Simulation summary

Q: What does DFT-r2SCAN give for InS (R3m) (remark: without LO-TO splitting)?
A: The highest Γ-point phonon frequency is 271 cm^-1.
Experiment gives InS (Pnnm) a highest zone-centre phonon of 317.6 cm⁻¹ (single crystal, 300 K, Raman scattering).

Q: What does r²SCAN+rVV10 give for AuF<sub>6</sub>Pd (P2<sub>1</sub>/c)?
A: The average vibrational frequency of the palladium atoms is 267 cm^-1, the average vibrational frequency of the gold atoms is 108 cm^-1 and the average vibrational frequency of the fluorine atoms is 306 cm^-1.

Task: estimate the DFT-r2SCAN result for double perovskite Ca<sub>2</sub>MgO<sub>6</sub>Te (300 K).
Answer: median mean free path Λ of thermal energy carriers 39 nm, median group velocity v<sub>g</sub> of the heat carriers 3.8 km s⁻¹ and median relaxation time of heat-carrying phonons 8.6 ps

Task: estimate the DFT-r2SCAN result for ordered In<sub>0.5</sub>Al<sub>0.5</sub>O (R-3m) (600 K) (remark: These force constants put the top of the spectrum at 704 cm⁻¹, where frozen waves give 798, so the fit is doubtful).
Answer: cubic force at classical thermal amplitudes (% of harmonic) 19, four-phonon percentage of the total scattering rate of heat-carrying phonons 17 and 100 × κ<sub>C</sub>/(κ<sub>P</sub> + κ<sub>C</sub>) 2